Computed values

Measurements on Bi2Se3 (rhombohedral tetradymite, R-3m) find a bulk modulus of 53 GPa (300 K, high-pressure powder XRD). Within r²SCAN+D4, Bi2Se3 (bismuth selenide) (R-3c) is found to have a bulk modulus B_0 of 50 GPa.
Mn2BeAs2 (manganese beryllium arsenide) (P42/nmc) was studied in r²SCAN, where its bulk modulus B_0 equals 65 GPa.
Within r²SCAN+U, Fe1 Ga2 Mn1 O12 Rh4 (P1) is found to have a bulk modulus B_0 of 231 GPa.
Within LAK, Al2 P8 Si3 Zn3 (I-43m) is found to have a bulk modulus B_0 of 88 GPa.